DFT-r2SCAN run on YZnSb [P63/mmc] finished: cell volume per atom = 22.9 Å3/atom
DFT-r2SCAN run on K2PbH2S3 [P1, No. 1] finished: cell volume per atom = 24.2 Å3/atom
DFT-r2SCAN run on ordered RbTa0.5Nb0.5O3 [Ima2, No. 46] finished: cell volume per atom = 15.4 Å3/atom
DFT-r2SCAN run on Ra2IF3 [P-3m1, No. 164] finished: cell volume per atom = 25.8 Å3/atom
DFT-r2SCAN run on AgInGeSe4 [I-4] finished: cell volume per atom = 26.7 Å3/atom
r²SCAN+rVV10 run on CsPd5SnS2 [P4/mmm] finished: cell volume per atom = 19.4 Å3/atom
DFT-r2SCAN run on GaSiAsP2 [Pnma, No. 62] finished: cell volume per atom = 21.1 Å3/atom
DFT (LDA) run on Pt3CuAl8 [I4/mmm, No. 139] finished: cell volume per atom = 16.4 Å3/atom
DFT-r2SCAN run on calcium squarate [C2/m, No. 12] finished: cell volume per atom = 13.2 Å3/atom
DFT-HSE06 run on La(CN2)F [Pmmm, No. 47] finished: cell volume per atom = 20.6 Å3/atom
r²SCAN+rVV10 run on K2CoPt3Te6 [P-3m1, No. 164] finished: cell volume per atom = 28.0 Å3/atom
DFT-r2SCAN run on LuCrSeS [Cm, No. 8] finished: cell volume per atom = 23.0 Å3/atom
DFT-r2SCAN run on Ti4CN3 [R-3m, No. 166] finished: cell volume per atom = 9.6 Å3/atom
DFT-r2SCAN run on Pb3V2O8 [R-3m] finished: cell volume per atom = 14.5 Å3/atom [measured: volume = 16.27 Å³/atom (diffraction)]
DFT-r2SCAN run on Zr4Nb5WAl2 [Amm2, No. 38] finished: cell volume per atom = 19.3 Å3/atom
r²SCAN+rVV10 run on hexagonal mercury(II) oxide [P3121, No. 152] finished: cell volume per atom = 16.0 Å3/atom [measured: HgO (Imm2): volume = 16.13 Å³/atom (diffraction)]